First-principles data

Q: What does PBEsol give for spinel ZnIn2O4?
A: The bulk modulus is 150 GPa.

Q: What does r2SCAN give for MgFe6Ge6 (space group P6/mmm)?
A: The bulk modulus is 127 GPa.

Q: What does r2SCAN give for Bi2CdTiO6 (space group R3)?
A: The bulk modulus is 91 GPa.

Q: What does r2SCAN give for Zr3Ge (space group I-4)?
A: The bulk modulus is 114 GPa.

Task: estimate the r2SCAN+rVV10 result for Nb3Se4S2 (space group C2/m).
Answer: bulk modulus 42 GPa

Task: estimate the r2SCAN result for SrHgSiSe4 (space group Ama2).
Answer: bulk modulus 34 GPa

Task: estimate the r2SCAN result for Ir2ZrSi (space group Pnma).
Answer: bulk modulus 245 GPa

Task: estimate the r2SCAN result for Zr2FeSi2 (space group C2/m).
Answer: bulk modulus 146 GPa

Q: What does r2SCAN+U+rVV10 give for trirutile-type Al2TeO6?
A: The bulk modulus is 232 GPa.

Q: What does r2SCAN give for ScZrSn (space group P4/nmm)?
A: The bulk modulus is 84 GPa.

Q: What does r2SCAN+rVV10 give for ordered Mg0.25Cd0.25Zn0.5Se (space group I-42m)?
A: The bulk modulus is 59 GPa.

Q: What does r2SCAN give for ordered Zr1.5Ti0.5Cu (space group P4mm)?
A: The bulk modulus is 117 GPa.

Task: estimate the r2SCAN result for La4Sb3S (space group R-3m).
Answer: bulk modulus 60 GPa

Task: estimate the r2SCAN result for NaCaTa2O6 (space group Cmmm).
Answer: bulk modulus 171 GPa

Task: estimate the r2SCAN result for HfNiAu (space group I4mm).
Answer: bulk modulus 174 GPa

Q: What does r2SCAN give for Sr2AuBi (space group Fm-3m)?
A: The bulk modulus is 38 GPa.

Task: estimate the r2SCAN result for Ba3Sc2O5Se (space group P4/mmm).
Answer: bulk modulus 85 GPa

Task: estimate the r2SCAN+rVV10 result for CuInSnS4 (space group P4322).
Answer: bulk modulus 83 GPa

Task: estimate the r2SCAN result for ZrMn6Sn6 (space group P6/mmm).
Answer: bulk modulus 69 GPa

Task: estimate the PBEsol result for Sr7Nb6O21 (space group R-3).
Answer: bulk modulus 141 GPa

Task: estimate the r2SCAN+rVV10 result for Hf3As4 (space group I-43d).
Answer: bulk modulus 129 GPa

Q: What does r2SCAN give for GaSe (space group Pnnm)?
A: The bulk modulus is 38 GPa.
When GaSe (P-6m2) is measured, the bulk modulus is 28.6 GPa (the Reuss average, which is a lower bound, from measured elastic constants).

Q: What does r2SCAN give for chalcopyrite LiGaTe2?
A: The bulk modulus is 30 GPa.

Task: estimate the r2SCAN result for TmCu4Ag (space group F-43m).
Answer: bulk modulus 125 GPa

Q: What does r2SCAN give for Zr5Si2As2 (space group Cmce)?
A: The bulk modulus is 136 GPa.

Task: estimate the r2SCAN+rVV10 result for Ag3PbS4 (space group I-42m).
Answer: bulk modulus 61 GPa

Q: What does r2SCAN+rVV10 give for Sc6In2O (space group Fm-3m)?
A: The bulk modulus is 84 GPa.

Task: estimate the r2SCAN result for NbAu3 (space group Pmmn).
Answer: bulk modulus 182 GPa

Task: estimate the r2SCAN+rVV10 result for Na2Zn2Si2O7 (space group Ama2).
Answer: bulk modulus 75 GPa

Q: What does r2SCAN give for Ba2Pd10H (space group Cmm2)?
A: The bulk modulus is 108 GPa.

Task: estimate the r2SCAN+D4 result for TbB (space group Cmcm).
Answer: bulk modulus 70 GPa

Task: estimate the r2SCAN+rVV10 result for Sc4As3Te (space group Cmmm).
Answer: bulk modulus 88 GPa